First-principles data

Compound  Symmetry  System  Theory  Volume per atom [Å³/atom]  experiment
GaS  P63mc  -  r2SCAN+rVV10  21.6  GaS (P63/mmc): volume 21.57 Å³/atom (diffraction)
ordered Sn0.5Si0.5O2  Cmmm, orthorhombic  Pm site ordering, fraction of unlike pairs = 67%  SevenNet-l3i5 (machine-learned potential)  10.1  -
Ba1 Ge2 O6 Pb1  P4/mmm, tetragonal  -  DFT (r2SCAN)  11.7  -
Ga1 In2 N3  I-4m2, tetragonal  -  PET-OMat-S+D3(BJ) (machine-learned potential)  14.2  -
Co1 Fe2 Pt2  I4mm, tetragonal  -  PET-OMat-S (machine-learned potential)  13.4  -
Ag1 Al1 Cu1 Pd1  F-43m, cubic  -  DFT (PBEsol)  14.1  -
ordered Ga1.5Al0.5O3  R3, rhombohedral  -  MACE-MPA-0 (machine-learned potential)  9.6  -
Ga2 Ge1 Te4  I-4m2, tetragonal  -  DFT (r2SCAN)  27.4  -
Al2 Ga1 O6 Sc1  R3, rhombohedral  -  DFT (PBEsol)  9.6  -
cubic double perovskite Ba2BiTaO6  -  ε_[001] = +2%, uniaxial  DFT (PBE)  16.5  -
C2 Hf1 Nb1  P4/mmm, tetragonal  -  DFT (PBEsol)  11.6  -
Si2GeO6  C2  -  PET-MAD-S 1.6 (machine-learned potential)  13.0  -